When rhombohedral LaAlO3 (R-3c) is calculated with LDA (VWN), the calculated electronic band gap is 3.95 eV. Measurements on it find a band gap of 5.6 eV (single crystal, optical measurement).